We ran r²SCAN+D3(BJ) on In₃GaSe₄ [Pmm2] and found that its lattice constant a is 3.951 Å, its lattice constant b is 16.82 Å and its lattice constant c is 6.866 Å.
We ran DFT-r2SCAN on substitutional Si on the As site in Ca₂ZnNAs [P4/mmm] (1 of 6 replaced) and found that its lattice constant a is 4.908 Å, its lattice constant c is 3.857 Å, its mean distance from the doped site to its 12 nearest neighbours is 3.248 Å and its change in volume per atom is 0.550 %.
When substitutional Cr on the Co site in L12-ordered CoPt₃ (1 of 8 replaced) is calculated with DFT-PBEsol, the lattice constant a is 3.836 Å, the mean distance from the doped site to its 12 nearest neighbours is 2.714 Å and the change in volume per atom is 0.446 %.
When cubic BaOsO₃ is calculated with DFT-r2SCAN, the lattice constant a is 4.027 Å. Measurements on it find a = 4.026 Å (polycrystal).
When substitutional Hf on the Pt site in Pt₂B [P6₃/mmc] (doped with 6.25% hafnium) is calculated with DFT-r2SCAN, the lattice constant a is 2.986 Å, the lattice constant c is 10.21 Å, the mean distance from the doped site to its 3 nearest neighbours is 2.618 Å and the change in volume per atom is 2.758 %.
We ran DFT-r2SCAN on substitutional Nb on the Ti site (site 3 of 3) in Ti₅B₆ [Cmmm] (1 of 20 replaced) and found that its lattice constant a is 3.041 Å, its lattice constant b is 22.25 Å, its lattice constant c is 3.266 Å, its mean distance from the doped site to its 7 nearest neighbours is 2.397 Å and its change in volume per atom is 0.398 %.
We ran DFT-r2SCAN on ZrV₄Mo [F-43m] and found that its lattice constant a is 7.152 Å.
We ran DFT-r2SCAN on substitutional Au on the Hg site (site 2 of 2) in Hg₂GeTe₄ [I-4] (1 of 10 replaced) and found that its lattice constant a is 6.150 Å, its lattice constant c is 12.26 Å, its mean distance from the doped site to its 4 nearest neighbours is 2.725 Å and its change in volume per atom is -1.383 %.
We ran DFT-r2SCAN on substitutional Nb on the Mn site in MnSn₂ [I4/mcm] (1 of 8 replaced) and found that its lattice constant a is 6.789 Å, its lattice constant c is 5.569 Å, its mean distance from the doped site to its 10 nearest neighbours is 2.890 Å and its change in volume per atom is -0.164 %.
When substitutional O on the N site in Ba₂NH [R3m] (1 of 7 replaced) is calculated with DFT-r2SCAN, the lattice constant a is 3.923 Å, the lattice constant c is 20.98 Å, the mean distance from the doped site to its 6 nearest neighbours is 2.745 Å and the change in volume per atom is -1.126 %.
When FePtPdNi₅ [P4/mmm] is calculated with DFT-r2SCAN, the lattice constant a is 3.700 Å and the lattice constant c is 6.989 Å.
When MgZn₅SeTe₅ [P3m1] is calculated with DFT-PBEsol, the lattice constant a is 4.279 Å and the lattice constant c is 20.94 Å.
When Ti substituting for Mo in MoP2 [Cmc21] (1 in 12) is calculated with DFT-r2SCAN, the lattice constant a is 3.180 Å, the lattice constant b is 11.20 Å, the lattice constant c is 4.997 Å, the mean distance from the doped site to its 7 nearest neighbours is 2.516 Å and the change in volume per atom is 0.481 %.
We ran DFT-r2SCAN on ScInAlN₃ [P2/m] and found that its lattice constant a is 5.428 Å, its lattice constant b is 3.129 Å and its lattice constant c is 7.669 Å.
We ran DFT-r2SCAN on substitutional Ir on the As site in Cu₃AsS₄ [Pmn2₁] (1 of 4 replaced) and found that its lattice constant a is 7.368 Å, its lattice constant b is 6.387 Å, its lattice constant c is 6.119 Å, its mean distance from the doped site to its 4 nearest neighbours is 2.238 Å and its change in volume per atom is -0.546 %.
We ran DFT-PBEsol on FeRh4AuGa2 [P4/mmm] and found that its lattice constant a is 4.048 Å, its lattice constant c is 6.756 Å, its density is 12.06 g/cm³, its mean distance to the nearest neighbour is 2.597 Å and its mean distance from Au to its 12 nearest neighbours is 2.767 Å.
When Hg₃Zn₁₂S₃As₂Se₁₀ [Cm] (middle dopant–dopant configuration) is calculated with DFT-r2SCAN, the lattice constant a is 6.929 Å, the lattice constant b is 12.01 Å, the lattice constant c is 16.88 Å and the shortest distance between the two As atoms is 6.741 Å.
We ran DFT-HSE06 on K₂AuAgO₄ [Pm] and found that its lattice constant a is 5.921 Å, its lattice constant b is 4.368 Å and its lattice constant c is 12.06 Å.
When Pd substituting for Pt in BaPt2 [Fd-3m] (1 in 16) is calculated with DFT-r2SCAN, the lattice constant a is 7.992 Å, the mean distance from the doped site to its 6 nearest neighbours is 2.844 Å and the change in volume per atom is 0.083 %.
We ran DFT-r2SCAN on substitutional Ag on the Cu site in K₅CuSb₂ [R-3m] (1 of 4 replaced) and found that its lattice constant a is 5.948 Å, its lattice constant c is 28.34 Å, its mean distance from the doped site to its 2 nearest neighbours is 2.654 Å and its change in volume per atom is 1.110 %.
We ran DFT-r2SCAN on Mn substituting for Ru in Ru3Rh [P63/mmc] (1 in 18) and found that its lattice constant a is 5.403 Å, its lattice constant c is 4.280 Å, its mean distance from the doped site to its 12 nearest neighbours is 2.679 Å and its change in volume per atom is -0.018 %.
When substitutional As on the Ge site (site 1 of 2) in Si₃CGe₂ [P3m1] (1 of 8 replaced) is calculated with DFT-r2SCAN, the lattice constant a is 3.675 Å, the lattice constant c is 8.984 Å, the mean distance from the doped site to its 4 nearest neighbours is 2.361 Å and the change in volume per atom is 0.316 %.
We ran DFT-r2SCAN on Na substituting for Zr (site 1 of 4) in Zr5Te6 [P-3m1] (1 in 15) and found that its lattice constant a is 12.11 Å, its lattice constant c is 6.946 Å, its mean distance from the doped site to its 6 nearest neighbours is 3.046 Å and its change in volume per atom is 1.992 %.
When WMoRhCo₅ [Amm2] is calculated with DFT-PBEsol, the lattice constant a is 4.088 Å, the lattice constant b is 5.152 Å, the lattice constant c is 8.828 Å, the density is 12.10 g/cm³, the mean distance to the nearest neighbour is 2.486 Å and the mean distance from Rh to its 12 nearest neighbours is 2.553 Å.